Simulation summary

Q: What does HSE06@PBE give for ZrCaO3 (space group P3m1, no. 156) ((0001) biaxial strain, ε = -2%)?
A: The computed energy gap is 5.54 eV.

Task: estimate the r2SCAN+rVV10 result for beta-Sn (space group I41/amd).
Answer: density of electronic states g(E) within roughly 0.2 eV on either side of the Fermi level 0.434 states/eV per atom and average electron speed at the Fermi level 13.53 10⁵ m/s

Task: estimate the DFT (PBEsol) result for hexagonal Ag2O (remark: without LO-TO splitting).
Answer: maximum zone-center phonon frequency (no LO-TO splitting) 329 cm⁻¹
As measured, Ag2O (Pn-3m) has a highest zone-centre phonon of 540 cm⁻¹ (powder, 300 K, far-infrared absorption).

Q: What does DFT (r2SCAN) give for Yb2SO (space group P4/mmm, no. 123) ((001) biaxial strain, ε = -2%)?
A: The mean atomic volume is 17.1 A^3/atom.

Q: What does optB88-vdW give for WTaAs2Cl2 (space group P-6m2, no. 187)?
A: The mean atomic volume is 19.5 A^3/atom.

Task: estimate the DFT (PBE) result for a sheet of MnPTe3 (+3% biaxial strain in its plane).
Answer: density of electronic states g(E) within roughly 0.2 eV on either side of the Fermi level 0.787 states/eV per atom, degree of spin polarisation around E_F -42.67 % and largest atomic spin magnetic moment 1.718 Bohr magnetons

Task: estimate the HSE06@PBE result for Al2GaN3 (space group P3m1, no. 156) (uniaxial strain ∥ [0001]: +3%).
Answer: computed energy gap 4.01 eV
In the lab, Al2GaN3 (alloy, P63mc) shows a band gap of 4.87 eV (film, optical transmittance and reflectance).

Q: What does rVV10 give for CaRb2H4 (space group I4/mmm, no. 139) ((110) biaxial strain, ε = -3%)?
A: The directional harmonic mean hole mass ⟨1/m_h*⟩⁻¹ is 1.296 mₑ, the strain energy per atom is 5.719 meV per atom and the ⟨σ_∥⟩ (tension positive) is -1.554 GPa.

Task: estimate the DFT (PBEsol) result for VNb3Se6 (space group P6_322, no. 182) (uniaxial strain ∥ [1-100]: +2.25%).
Answer: density of electronic states g(E) within roughly 0.4 eV on either side of the Fermi level 0.208 states/eV per atom, degree of spin polarisation around E_F 61.78 %, largest atomic spin magnetic moment 1.752 Bohr magnetons, strain energy per atom 4.430 meV per atom and uniaxial normal stress (compression negative) 3.332 GPa

Q: What does DFT-LDA give for CaNa2H2Cl2 (space group P4/mmm, no. 123)?
A: The directional harmonic mean hole mass ⟨1/m_h*⟩⁻¹ is 0.972 mₑ.

Task: estimate the DFT (PBE) result for In2NP (space group P-6m2, no. 187) (remark: doubtful).
Answer: density of electronic states g(E) within roughly 0.2 eV on either side of the Fermi level 0.195 states/eV per atom

Q: What does r2SCAN+D3(BJ) give for Sn2SSe3 (space group P-3m1, no. 164) (P-3m1 ordered phase, 25% dissimilar pairs)?
A: The formation energy per atom is -0.47 eV per atom.

Task: estimate the SCAN result for Li8SrCdB4O12 (space group P2/m).
Answer: computed E_g^dir 4.027 eV

Q: What does PW91 give for Hf3ZrTa2N6 (space group C2) (+2.4% uniaxial strain along [001])?
A: The density of electronic states g(E) within roughly 0.4 eV on either side of the Fermi level is 0.348 states/eV per atom.

Q: What does DFT (r2SCAN) give for CdAu2Pt2Ge (space group P-6m2, no. 187)?
A: The density of electronic states g(E) within roughly 0.2 eV on either side of the Fermi level is 0.371 states/eV per atom.

Q: What does DFT (PBEsol) give for PbAu2PSb (space group Amm2, no. 38) (uniaxial strain ∥ [010]: +3.6%)?
A: The mean atomic volume is 25.9 A^3/atom.

Q: What does DFT (PBEsol) give for Sr2TiRuO6 (space group P4/mmm) (+2.4% biaxial strain in the (100) plane, other dimensions held)?
A: The net magnetization is 0.06 μB/atom.

Task: estimate the DFT-LDA result for Ni4GeSi3 (space group R3, no. 146).
Answer: mean atomic volume 11.3 A^3/atom

Q: What does DFT (PBEsol) give for Nb3HfSi4 (space group Pmmm, no. 47) (at a pressure of 12 GPa)?
A: The a is 3.536 Å, the b-axis lattice constant is 4.491 Å, the c lattice constant is 7.456 Å, the mass density is 7.988 g/cm^3, the mean NN distance is 2.561 Å and the shortest Si–neighbor distance in the first coordination shell is 2.546 Å.

Task: estimate the PET-OMat-S (machine-learned potential) result for Ni3TiGeSi3 (space group Pm, no. 6) (remark: doubtful: it relaxed to a cell whose proportions differ from the given one's by over 8%).
Answer: lowest Γ-point phonon frequency excluding acoustic modes (imaginary reported as negative) 108.2 cm⁻¹

Task: estimate the DFT (PBEsol) result for a sheet of MoO3.
Answer: a 3.678 Å, b-axis lattice constant 3.855 Å, mean NN distance 1.761 Å, height difference Δz between the highest and lowest atoms 6.271 Å and shortest Mo–neighbor distance in the first coordination shell 1.673 Å

Q: What does rev-vdW-DF2 give for Ge2Bi2O5 (space group P-3m1, no. 164)?
A: The density of electronic states g(E) within roughly 0.2 eV on either side of the Fermi level is 0.084 states/eV per atom.

Task: estimate the MACE-MPA-0 (machine-learned potential) result for ZnMgO2 (space group I-42d, no. 122) ((100) biaxial strain, ε = -1%).
Answer: mean atomic volume 12.2 A^3/atom

Task: estimate the MACE-MPA-0 (machine-learned potential) result for Mg3CdSeTe3 (space group Pmm2, no. 25).
Answer: mean atomic volume 33.1 A^3/atom